Formula	Space group	Case	Method	Remark	Result	experimental value
WSe$_{2}$	P$\bar{6}$m2	under biaxial strain of +3% in the (0001) plane	r2SCAN+D3(BJ)	-	hole eff. mass (directional harmonic avg.) 0.754 m0; E$_{strained}$ − E$_{unstrained}$ 26.03 meV per atom; average in-plane stress (σ$_{xx}$ + σ$_{yy}$)/2 (tensile > 0) 6.335 GPa	WSe2 (monolayer, P63/mmc): hole mass 0.45 m_e (monolayer, temperature dependence of Shubnikov-de Haas oscillation amplitude)
CsNaMnH6	F-43m	-	N12-SX	doubtful	hole eff. mass (directional harmonic avg.) 1.734 m0	-
Pb$_{2}$Hf$_{2}$ZrO$_{8}$	C2/m	pressurized to 10 GPa	DFT (PBEsol)	-	hole eff. mass (directional harmonic avg.) 0.743 m0; median of the energy distribution of optical transitions 7.080 eV	-
C$_{4}$HN$_{5}$	P2$_{1}$/c	uniaxial ε_[100] = +1.5%, ε$_{⊥}$ = 0	rVV10	-	hole eff. mass (directional harmonic avg.) 5.956 m0	-
MgSn$_{2}$Cl$_{6}$	C2/m	-	r2SCAN+rVV10	-	hole eff. mass (directional harmonic avg.) 1.845 m0	-
C56H62Sn2	P-1	-	DFT-LDA	-	hole eff. mass (directional harmonic avg.) 0.821 m0	-
AgZn$_{2}$AlTe$_{4}$	I$\bar{4}$2m	-	r2SCAN meta-GGA	-	hole eff. mass (directional harmonic avg.) 0.294 m0; G$_{H}$ 21.23 GPa; aggregate Young's modulus Y (VRH) 55.62 GPa; elastic modulus C$_{11}$ 67.07 GPa; elastic modulus C$_{12}$ 38.66 GPa	-
ordered GaP$_{0.75}$As$_{0.25}$	R3m	-	DFT (PBEsol)	-	hole eff. mass (directional harmonic avg.) 0.181 m0	-
AuInGeS$_{4}$	I$\bar{4}$	-	DFT (PBEsol)	-	hole eff. mass (directional harmonic avg.) 0.356 m0	-
InAl$_{3}$STe$_{5}$	Cm	pressurized to 4.5 GPa	DFT-LDA	doubtful	hole eff. mass (directional harmonic avg.) 0.515 m0	-
BaCaMg$_{4}$P$_{4}$	Cmme	-	DFT (PBEsol)	-	hole eff. mass (directional harmonic avg.) 0.471 m0	-
CsMg3CdP3	Pmm2	-	r2SCAN+D3(BJ)	-	hole eff. mass (directional harmonic avg.) 1.389 m0	-
C$_{2}$H$_{7}$N$_{3}$O$_{2}$	P$\bar{1}$	pressurized to 2 GPa	rev-vdW-DF2	-	hole eff. mass (directional harmonic avg.) 3.053 m0	-
C$_{8}$H$_{18}$N$_{2}$O$_{4}$	C2/m	pressurized to 4 GPa	rVV10	doubtful	hole eff. mass (directional harmonic avg.) 2.239 m0	-
Al6Si5	R-3c	at 10 GPa	DFT (PBEsol)	-	hole eff. mass (directional harmonic avg.) 0.337 m0	-
C$_{13}$H$_{9}$BrN$_{2}$O$_{2}$Se	P2$_{1}$/c	-	HSE06+D3	doubtful	hole eff. mass (directional harmonic avg.) 4.452 m0	-
Ba$_{2}$LaSbO$_{6}$	R$\bar{3}$	under biaxial strain of -1.5% in the (0001) plane	rSCAN	-	hole eff. mass (directional harmonic avg.) 7.446 m0; E$_{strained}$ − E$_{unstrained}$ 5.009 meV per atom; average in-plane stress (σ$_{xx}$ + σ$_{yy}$)/2 (tensile > 0) -3.116 GPa	-
CsK3Cl8F4	I4/mmm	-	DFT (PBEsol)	doubtful	hole eff. mass (directional harmonic avg.) 2.224 m0	-
wolframite-type GaTaO$_{4}$	-	+2% biaxial strain in (010), no Poisson relaxation	HSE06 hybrid DFT	doubtful	hole eff. mass (directional harmonic avg.) 3.179 m0	-
chalcopyrite MgSiN$_{2}$	-	under biaxial strain of -1.2% in the (001) plane	LAK	-	hole eff. mass (directional harmonic avg.) 1.628 m0; E$_{strained}$ − E$_{unstrained}$ 2.050 meV per atom; average in-plane stress (σ$_{xx}$ + σ$_{yy}$)/2 (tensile > 0) -2.595 GPa	-
C$_{7}$H$_{7}$NO$_{2}$S$_{4}$	P2$_{1}$/c	pressurized to 3 GPa	rVV10	doubtful	hole eff. mass (directional harmonic avg.) 4.621 m0	-
H2InCl5	P1	-	rev-vdW-DF2	-	hole eff. mass (directional harmonic avg.) 1.748 m0	-
C$_{6}$H$_{22}$Br$_{4}$N$_{2}$Sn	P$\bar{1}$	-	mBEEF	doubtful	hole eff. mass (directional harmonic avg.) 3.249 m0	-
CO	Pnma	-	rev-vdW-DF2	doubtful	hole eff. mass (directional harmonic avg.) 4.990 m0	-
GaB$_{3}$N$_{4}$	Imm2	-	GFN1-xTB (tight binding)	doubtful: it relaxed to a cell whose proportions differ from the given one's by over 8%	hole eff. mass (directional harmonic avg.) 1.594 m0	-
GeSi$_{13}$	Cm	pressurized to 1 GPa	GFN1-xTB (tight binding)	-	hole eff. mass (directional harmonic avg.) 0.286 m0	-
orthorhombic WSnO$_{4}$	-	-	r2SCAN+rVV10	doubtful	hole eff. mass (directional harmonic avg.) 2.212 m0	-
Ga$_{3}$N$_{2}$As	R32	-	rVV10	-	hole eff. mass (directional harmonic avg.) 1.849 m0	-
BaPbMnO4	I4mm	-	r2SCAN meta-GGA	doubtful: the gap is so narrow that the bands may be inverted	hole eff. mass (directional harmonic avg.) 0.794 m0	-
C10H5Cl2NO2	P-1	at 3 GPa	rVV10	doubtful: two programs disagree under rVV10	hole eff. mass (directional harmonic avg.) 3.907 m0	-
ZnSe	P6$_{3}$mc	same cell size and shape as ZnS	DFT (PBEsol)	-	hole eff. mass (directional harmonic avg.) 0.276 m0	unstrained ZnSe (phase not stated): hole mass 0.6 m_e (300 K, zincblende and wurtzite not distinguished)
C$_{6}$H$_{5}$FN$_{2}$	P$\bar{1}$	-	rVV10	doubtful	hole eff. mass (directional harmonic avg.) 4.402 m0	-